First-principles data

Compound	Space group	Case	Method	Remark	Volume [Å³/atom]	experimental value
Al₁₀CoTa	No. 148	under biaxial strain of -0.8% in the (0001) plane	GGA-PBEsol	-	15.0	-
MgCdZn3O5	R3m	+3% biaxial strain in the (10-10) plane	GGA-PBE	-	13.5	-
Zr₂SrBaO₆	No. 123	under biaxial strain of +1% in the (001) plane	GGA-PBEsol	-	14.6	-
WMoS2Te2	P-6m2	-	r2SCAN+rVV10	-	21.5	-
WC-type NbN	P-6m2	-	rSCAN	-	10.8	volume = 10.44 Å³/atom (diffraction)
D022-Ga₃Ti	-	-	CHGNet 0.3.0 (machine-learned potential)	-	16.0	volume = 15.75 Å³/atom (diffraction)
InNi₆As	No. 123	under biaxial strain of -1.2% in the (100) plane	GGA-PBEsol	-	11.6	-
Pb₃PtP₂	No. 1	-	GGA-PBEsol	-	24.9	-
HfS₂	No. 225	-	GGA-PBE	-	20.1	-
BiAgPCl	No. 31	ε_[100] = +0.75%, uniaxial	PBE+D3(BJ)	-	23.2	-
AgCo	No. 187	-	GGA-PBE	-	14.7	-
Fe₄LiNa₃O₈	No. 12	-	PBE+U	-	10.7	-
EuCO3	R3m	at 3 GPa	GGA-PBE	-	12.5	-
tetragonal HfO₂	-	ε_[001] = +2%, uniaxial	PET-OMat-S (machine-learned potential)	-	11.4	unstrained HfO2 (P21/c): volume = 11.53 Å³/atom (diffraction)
GaYN₂	No. 156	-	PET-OMAD-S (machine-learned potential)	-	14.6	-
MnLi₂F₅	No. 15	ε_[010] = +2%, uniaxial	CHGNet 0.3.0 (machine-learned potential)	not the ground state	11.3	unstrained MnLi2F5 (C2/c): volume = 10.62 Å³/atom (diffraction)
Al2AsSb	P4/mmm	at 4 GPa	TPSS	-	20.1	-
Ba2RuNbO6	P4/mmm	+3% uniaxial strain along [110]	GGA-PBEsol	-	13.2	-
AuNaC₂N₂	No. 148	at p = 7.5 GPa	GGA-PBEsol	-	13.9	-
In₃B₅N₈	No. 156	-	r2SCAN+D3(BJ)	-	11.3	-
MoTi₃Si₄	No. 6	-	GGA-PBEsol	-	14.3	-
GeSi₃	No. 10	ε_[100] = -1%, uniaxial	GGA-PBE	-	21.1	-
Pt₃SSe₅	No. 156	under biaxial strain of +2% in the (0001) plane	PBE+D3(BJ)	-	19.5	-
cubic Heusler Mn3Ge	Fm-3m	-	MACE-MPA-0 (machine-learned potential)	-	12.0	-
demicheleite-(Br) (BiSBr)	Pnma	-2.4% uniaxial strain along [001]	PBE+D3(BJ)	-	26.5	unstrained BiSBr (Pnma): volume = 26.00 Å³/atom (diffraction)
AlGaIn₃P₂As₃	No. 8	-	r²SCAN	-	24.9	-
In₂TeP	No. 74	-	r²SCAN	-	27.9	-
AgZr₃	No. 221	under biaxial strain of -0.5% in the (001) plane	AM05	-	20.6	unstrained AgZr3 (P4/mmm): volume = 20.78 Å³/atom (diffraction)
Zn₂MgO₃	No. 44	under biaxial strain of +2% in the (001) plane	GGA-PBE	-	12.4	-
In4PAs3	P-43m	-	GGA-PBEsol	-	27.5	-
GaCuFeCr	No. 99	at p = 16 GPa	GGA-PBE	-	11.8	-
rock-salt ScN	-	under biaxial strain of +2.4% in the (001) plane	LAK	-	12.1	unstrained ScN (Fm-3m): volume = 10.94 Å³/atom (diffraction)